First-principles data

| crystal | symmetry | case | functional | computed smallest direct gap [eV] | measured |
|---|---|---|---|---|---|
| ordered Mg₀.₅Zn₀.₅O | C2/m | (010) facet, 7.5 Å film | PW91 | 0.997 | Mg0.5Zn0.5O (alloy, P63mc): band gap 4.5 eV (film) |
| InP (indium phosphide) | - | (110)-cut slab, about 13 Å thick, with Sb for the outermost P | WC | 0.319 | - |
| Hg₂MgSeTe₂ | I-4m2 | (100) facet, 9.2 Å film | GGA-PBE | 0.915 | - |
| Zn5S3Te2 | C2 | - | GGA-PBE | 1.838 | - |
| CsBiF6 | R-3 | (11-20) surface, 4.1 Å film | PBE+D3(BJ) | 2.997 | - |
| SnO₂ (tin dioxide) | I-42d | (110) facet, 10.3 Å film | GGA-PBE | 1.712 | bulk SnO2 (tetragonal, P42/mnm): band gap 3.54 eV (300 K) |
| GaAl₂As₃ | Imm2 | (010) facet, 6.0 Å film | HSE06@PBE | 1.370 | - |
| InGaAlSb3 | Imm2 | (100) surface, 8.9 Å film | HSE06@PBE | 1.165 | - |